First-principles data

crystal  space group  method  V/N [Å³ per atom]  experiment
orthorhombic LaAsTe  Pnma  PBEsol  27.5  volume = 28.05 Å³/atom (153 K, diffraction)
monoclinic MgCdZnO₃  Cm  SevenNet-0+D3(BJ) (machine-learned potential)  13.4  -
trigonal LiNiOS  P3m1  r²SCAN+rVV10  11.1  -
Ca3Ag3As2P  P-62m  SevenNet-0 (machine-learned potential)  21.3  -
orthorhombic Mg₂ZnIn  Imm2  r2SCAN  20.9  -
monoclinic ZnCd₂WN₄  Pc  r2SCAN  14.3  -
monoclinic MgBe₃O₄  Cm  MACE-MPA-0 (machine-learned potential)  8.4  -
cubic praseodymium  Fm3̄m  PBEsol  22.7  Pr (P63/mmc): volume = 34.56 Å³/atom (diffraction)
SnSi7  Cmm2  PBEsol  22.8  -
tetragonal Sr₃CaHg₂Sn₂  P4̄m2  PET-MAD-S 1.6 (machine-learned potential)  31.0  -
MgCrO4  Cmcm  PBEsol  12.1  volume = 11.78 Å³/atom (diffraction)
trigonal NbTiN₂  P3̄m1  PET-OMat-S (machine-learned potential)  10.5  -